Task: estimate the DFT (PBEsol) result for zircon-type scandium vanadate (No. 141) (+1% biaxial strain in the (001) plane).
Answer: calculated smallest direct gap 2.625 eV
Experiment gives unstrained ScVO4 (I41/amd) an optical gap of 3.49 eV (77 K, lowest band of the luminescence excitation spectrum).

Task: estimate the BLYP result for Nb2VSi2 (No. 127).
Answer: volume per atom 15.8 Å^3/atom

Task: estimate the hybrid DFT (HSE06) result for NaMg2AlSeS3 (No. 8) (-1% biaxial strain in the (010) plane).
Answer: volume per atom 23.3 Å^3/atom

Q: What does hybrid DFT (HSE06) give for CsInBiH (No. 156)?
A: The calculated band gap is 0.48 eV.

Task: estimate the HSE12 result for W2Ru5Co (Amm2).
Answer: volume per atom 13.3 Å^3/atom

Q: What does DFT (r2SCAN) give for La4ZnPdN4 (Cmmm)?
A: The volume per atom is 17.9 Å^3/atom.

Q: What does DFT (r2SCAN) give for CeCoSi2 (No. 63)?
A: The theoretical density is 6.392 g/cc, the average nearest-neighbor distance ⟨dNN⟩ is 2.466 Å, the lattice parameter a is 4.048 Å, the b lattice parameter is 16.37 Å, the lattice parameter c is 4.003 Å and the average distance from the Ce site to its 15 nearest neighbors is 3.103 Å.

Task: estimate the DFT (PBEsol) result for K2GaBSe4 (Ama2).
Answer: calculated smallest direct gap 0.668 eV